Calculated properties

hybrid DFT (HSE06) run on C30H18N4 (P-1) finished: theoretical smallest direct gap = 1.16 eV, theoretical band-gap energy (incl. SOC) = 1.15 eV
hybrid DFT (HSE06) run on TlEuC2O6 (C2/c) finished: theoretical smallest direct gap = 2.23 eV
hybrid DFT (HSE06) run on MoP2O7 (P2_1/c) finished: theoretical smallest direct gap = 2.05 eV
hybrid DFT (HSE06) run on LaAg(SO4)2 (P-1) finished: theoretical smallest direct gap = 6.04 eV, theoretical band-gap energy (incl. SOC) = 5.87 eV, theoretical minimum direct band gap with spin-orbit coupling = 5.94 eV
hybrid DFT (HSE06) run on TmRbSiSe4 (P2_1/m) (remark: 4f levels left out) finished: theoretical smallest direct gap = 2.93 eV
hybrid DFT (HSE06) run on Ta4PbO11 (R32) finished: theoretical smallest direct gap = 4.59 eV, theoretical band-gap energy (incl. SOC) = 4.48 eV, theoretical minimum direct band gap with spin-orbit coupling = 4.52 eV; vs experiment: Ta4PbO11 (R3): band gap = 3.8 eV (powder)
hybrid DFT (HSE06) run on MnAg3F7 (Cm) finished: theoretical smallest direct gap = 1.05 eV
hybrid DFT (HSE06) run on ThB12H12 (Cc) finished: theoretical smallest direct gap = 1.06 eV, theoretical band-gap energy (incl. SOC) = 0.89 eV
hybrid DFT (HSE06) run on SrCm2O4 (Cmcm) finished: theoretical smallest direct gap = 3.69 eV, theoretical band-gap energy (incl. SOC) = 3.16 eV
hybrid DFT (HSE06) run on NbCrO4 (I4_1md) finished: theoretical smallest direct gap = 3.61 eV; vs experiment: NbCrO4 (alloy, P42/mnm): band gap = 2.39 eV (UV-vis diffuse reflectance)
hybrid DFT (HSE06) run on ZrSr2GeO6 (Fm-3m) finished: theoretical smallest direct gap = 5.93 eV, theoretical band-gap energy (incl. SOC) = 5.90 eV
r²SCAN+rVV10 run on ZnYKTe3 (Cmcm) finished: theoretical smallest direct gap = 1.73 eV, theoretical band-gap energy (incl. SOC) = 1.47 eV
hybrid DFT (HSE06) run on Os2Ac3O10 (C2/m) finished: theoretical smallest direct gap = 1.05 eV
DFT (r2SCAN) run on MnPuO6H2 (Cm) finished: theoretical smallest direct gap = 0.61 eV, theoretical band-gap energy (incl. SOC) = 0.50 eV
hybrid DFT (HSE06) run on AlBaLiF6 (P2_1/c) finished: theoretical smallest direct gap = 9.89 eV, theoretical band-gap energy (incl. SOC) = 9.86 eV
hybrid DFT (HSE06) run on RbZnScCl6 (P-31c) finished: theoretical smallest direct gap = 5.34 eV, theoretical band-gap energy (incl. SOC) = 5.31 eV